Simulation summary

rhombohedral Rb2InLaI6 in R3, #146 (at 1 GPa) was studied in HSE06, where its calculated band gap equals 3.2 eV.
trigonal LuGeTe3 in P-31m, #162 was studied in rVV10, where its hole mass (harmonic mean over directions) equals 0.275 m_e.
Mg6CdO7 in Immm was studied in r2SCAN, where its hole mass (harmonic mean over directions) equals 1.846 m_e.
Within HSE06, tetragonal Mg2AgGaTe4 in I-42m, #121 ([001] axis strained uniaxially by +1.5%) is found to have a volume of 32 Å³ per atom.
rhombohedral RbAu3Ge in R3m, #160 was studied in HSE06, where its volume equals 25 Å³ per atom.
Within PBEsol, orthorhombic HfSe2 in Pnma, #62 is found to have a volume of 20 Å³ per atom.
Within r2SCAN, In2O3 in P63/mmc is found to have a volume of 13 Å³ per atom. When In2O3 (R-3c) is measured, the volume is 12.61 Å³/atom (diffraction).
orthorhombic ordered Sn0.6Si0.4 in Imm2, #44 ([010] axis strained uniaxially by -0.5%) was studied in PBEsol, where its density of states within about 0.2 eV of the Fermi level equals 0.080 states/eV per atom, its energy relative to the unstrained cell equals 0.207 meV/atom and its uniaxial stress, positive in tension equals -0.402 GPa.
Within PET-OMat-S (machine-learned potential), rhombohedral NaGdSe2 in R-3m, #166 is found to have a lowest optical phonon at the zone centre (negative if imaginary) of 102.8 cm⁻¹.
cubic GaAg3 in Pm-3m, #221 was studied in OFR2, where its calculated band gap equals 0.0 eV.
NaAlO2 in I-42d was studied in HISS, where its calculated band gap equals 6.9 eV.
Within PBEsol, rhombohedral SrNiH6 in R-3m, #166 is found to have a mean electron mass of 0.40 electron masses.
NiAs-type TiAs was studied in WC, where its density of states within about 0.2 eV of the Fermi level equals 0.808 states/eV per atom and its mean Fermi velocity equals 2.946 10⁵ m/s.
Within HSE06, cubic WMoPtAl in F-43m, #216 is found to have a density of states within about 0.2 eV of the Fermi level of 0.584 states/eV per atom, a mean Fermi velocity of 4.476 10⁵ m/s, a shear modulus (Hill average) of 73.36 GPa, a Young's modulus (Hill average) of 200.3 GPa, an elastic constant C11 of 296.8 GPa and an elastic constant C12 of 222.8 GPa.
Within LDA (VWN), orthorhombic Pb3ZnSTeSe2 in Amm2, #38 (remark: doubtful: it includes the strain energy of another functional's geometry) is found to have an energy of mixing from Pb3ZnSTe3 and Pb3ZnSSe3 in the Amm2 structure of 36.29 meV/atom.
Within PBEsol, tetragonal Pt4Cu in I4/m, #87 is found to have an elastic constant C33 of 320.6 GPa, an elastic constant C44 of 97.90 GPa, a Poisson's ratio (Hill average) of 0.375, a longitudinal speed of sound in a polycrystal of 4.299 km/s, a transverse speed of sound in a polycrystal of 1.920 km/s and an elastic Debye temperature of 265.2 K.
monoclinic ordered Ba0.25Ca0.25Sr0.5Au2 in C2/m, #12 was studied in r2SCAN, where its volume equals 25 Å³ per atom.
Within MS2, tetragonal ZrRu2Ge in P4/mmm, #123 is found to have an energy of formation of -0.6 eV per atom.
Within r2SCAN, orthorhombic In4AlAs2Bi3 in Imm2, #44 is found to have an energy of formation of -0.2 eV per atom.
Within PBEsol, orthorhombic SiC in Imm2, #44 (+2.25% (010) biaxial strain) is found to have a volume of 11 Å³ per atom. Experimentally, unstrained SiC (R3m) has a volume of 10.33 Å³/atom (diffraction).
cubic ZrNi4Sn in F-43m, #216 was studied in PBEsol, where its density of states within about 0.2 eV of the Fermi level equals 0.955 states/eV per atom.
Within PET-MAD-S 1.6+D3(BJ) (machine-learned potential), rhombohedral RaGa2H6 in R3m, #160 is found to have a lowest optical phonon at the zone centre (negative if imaginary) of 65.82 cm⁻¹.
CaPtPb2O6 in Cmmm (at 2.5 GPa) was studied in r2SCAN (remark: doubtful), where its density of states within about 0.2 eV of the Fermi level equals 0.166 states/eV per atom.
cubic Ba2Sb in Fm-3m, #225 was studied in rev-vdW-DF2, where its volume equals 46 Å³ per atom.